First-principles data

When SnO (P4/nmm) is measured, the optical gap is 4.2 eV (nanostructure, 1 layer, electron energy-loss onset). When a two-dimensional structure of α-SnO [P4/nmm] (2 ML) is calculated with r²SCAN+D3(BJ), the calculated band gap is 1.23 eV.

We ran DFT (PBE) on the (100) face of In2Ga3As5 (indium gallium arsenide) [Imm2] (6.3 Å thick film) and found that its valence band maximum below the vacuum level is 4.97 eV.